Simulation summary

In₂AlSbAs₂ (No. 156) by PET-OMat-S+D3(BJ) (machine-learned potential) => V/N 28.5 A^3/atom
In₆P₅As (No. 25) by DFT-PBE => V/N 26.9 A^3/atom
MgI2 (R-3m), +1.5% biaxial strain in the (0001) plane by PET-OMat-S+D3(BJ) (machine-learned potential) => V/N 34.3 A^3/atom [observed: unstrained MgI2 (P-3m1): volume = 34.18 Å³/atom (150 K, diffraction)]
LuIn₃O₆ (No. 8) by DFT-PBEsol => V/N 13.4 A^3/atom
HfSn₃S₈ (No. 166) by DFT-PBEsol => V/N 23.0 A^3/atom
TaWCo₆ (No. 187), -3.6% biaxial strain in the (11-20) plane by EAM (force field) => V/N 12.3 A^3/atom
InAlPSb (P3m1) by MACE-MPA-0 (machine-learned potential) => V/N 27.5 A^3/atom
MgCu7S6Se2 (P3m1) by DFT (r2SCAN) => V/N 18.6 A^3/atom